Computed values

In experiments on GdAg2 (I4/mmm), the volume is 21.84 Å³/atom (diffraction). When GdAg2 (I4/mmm) is calculated with r²SCAN+rVV10, the volume is 21.3 Å³ per atom.

In the lab, Ru2CeSi2 (I4/mmm) shows a volume of 17.15 Å³/atom (diffraction). We ran MS2 on Ru₂CeSi₂ (I4/mmm) and found that its volume is 16.8 Å³ per atom.

When NaGe3P3 (Pmc21) is measured, the volume is 22.51 Å³/atom (93 K, diffraction). When NaGe3P3 (Pmc21) is calculated with HSEsol, the volume is 22.2 Å³ per atom.

Experiment gives HoRh (Pm-3m) a volume of 19.26 Å³/atom (diffraction). When HoRh (Pm-3m) is calculated with rev-vdW-DF2, the volume is 19.3 Å³ per atom.